Calculated properties

Formula  Symmetry  Case  Method  Remark  Volume [Å³/atom]  lab value
trigonal ZnGeN2  P3m1, trigonal  -  LDA  -  11  ZnGeN2 (Pna21): volume 11.40 Å³/atom (diffraction)
MgCr2O4  I41/amd  +3% biaxial strain in the (001) plane  rigid-ion Morse (force field)  -  11  unstrained MgCr2O4 (I41/amd): volume 10.31 Å³/atom (diffraction)
Al3Ga2P3As2  R3m  -  LAK  -  22  -
monoclinic ordered GeS0.5Se0.25Te0.25  Cm, monoclinic  -  RPBE  doubtful: it relaxed to a cell whose proportions differ from the given one's by over 8%  26  -